DFT results

## Ga5Al3Sb4As4 [Amm2, No. 38]
DFT (r2SCAN) results
formation energy: -0.3 eV per atom

## Ga3AlAs3Sb [Amm2, No. 38]
MACE-MPA-0 (machine-learned potential) results
formation energy: -0.3 eV per atom

## CuSn2Sb [R-3m, No. 166]
DFT (r2SCAN) results
formation energy: 0.2 eV per atom

## MgZn4SeTe4 [Imm2, No. 44]
DFT (PBEsol) results
formation energy: -0.5 eV per atom

## MgZrTiO5 [Cmc21]
SevenNet-0+D3(BJ) (machine-learned potential) results
formation energy: -3.1 eV per atom

## ordered Mg0.25Zn0.75Cl2 [C2, No. 5]
WC results
remark: doubtful: it includes the strain energy of another functional's geometry
formation energy: -1.3 eV per atom

## CrB-type YGe
hybrid DFT (HSE06) results
remark: doubtful: it includes the strain energy of another functional's geometry
formation energy: -1.0 eV per atom

## 3R-MoTe2
hybrid DFT (HSE06) results
remark: doubtful: it includes the strain energy of another functional's geometry
formation energy: -0.3 eV per atom
experiment: MoTe2 (P21/m): formation enthalpy = -84 kJ/mol (powder, 298.15 K, quoted from O'Hare and Hope)

## NbIrGa [P-62m, No. 189]
vdW-DF-C09 results
remark: doubtful: it includes the strain energy of another functional's geometry
formation energy: -0.6 eV per atom

## V4CN3 [Pmm2, No. 25]
DFT (PBEsol) results
formation energy: -1.1 eV per atom

## Cd2GeSiAs4 [I-42m, No. 121]
DFT (PBEsol) results
formation energy: 0.0 eV per atom

## BaLiSi [P63/mmc]
hybrid DFT (HSE06) results
formation energy: -0.1 eV per atom

## BeZnTe2 [Pmn21, No. 31]
rev-vdW-DF2 results
remark: doubtful: it includes the strain energy of another functional's geometry
formation energy: -0.4 eV per atom

## CsK2Rb2F5 [C2/m, No. 12]
AM05 results
remark: doubtful: it includes the strain energy of another functional's geometry
formation energy: -2.6 eV per atom

## Zr3Rh2PdAl3 [P-62m, No. 189]
SevenNet-l3i5 (machine-learned potential) results
formation energy: -0.8 eV per atom

## SrLuSb [I4/mmm, No. 139]
MACE-MPA-0 (machine-learned potential) results
formation energy: -0.8 eV per atom

## Mg3Y3RhSi2 [P-62m, No. 189]
GAM results
formation energy: -0.4 eV per atom

## Co2Ir2Sb4TeSe3 [P1, No. 1]
SOGGA results
formation energy: -0.4 eV per atom

## ZrRh2Li [P4/mmm, No. 123]
PET-OMat-S (machine-learned potential) results
formation energy: -0.6 eV per atom

## Y6Al2N [Fm-3m, No. 225]
DFT (r2SCAN) results
formation energy: -0.6 eV per atom

## BaRaCaSO6 [F-43m, No. 216]
PBEsol+D3(BJ) results
formation energy: -2.4 eV per atom

## CsNaIn2O2 [Cm, No. 8]
DFT (r2SCAN) results
formation energy: -1.2 eV per atom

## Ca2In2I3Cl3 [Cm, No. 8]
SevenNet-l3i5 (machine-learned potential) results
formation energy: -1.5 eV per atom

## TbAgTe2 [P-421m]
MACE-MPA-0+D3(BJ) (machine-learned potential) results
formation energy: -0.9 eV per atom

## Sr2PbO4-type Cd2SnO4
SevenNet-0 (machine-learned potential) results
formation energy: -1.4 eV per atom

## SnSi13 [R3m, No. 160]
DFT (r2SCAN) results
formation energy: 0.1 eV per atom

## Ta3Zr3CN2 [P3m1, No. 156]
hybrid DFT (HSE06) results
formation energy: -1.0 eV per atom

## TiMoPt6 [P4/mmm]
PET-OMat-S (machine-learned potential) results
formation energy: -0.5 eV per atom

## Ti5NbC3 [P31m, No. 157]
r²SCAN+SOC results
formation energy: -0.7 eV per atom

## Zr2SnSe6 [P-3m1, No. 164]
rVV10 results
formation energy: -1.0 eV per atom

## CuGaC4P2N2 [Cmm2, No. 35]
DFT (r2SCAN) results
formation energy: 0.6 eV per atom

## Ti2MoAl5 [Pmmm, No. 47]
MS-B86bl results
formation energy: -0.3 eV per atom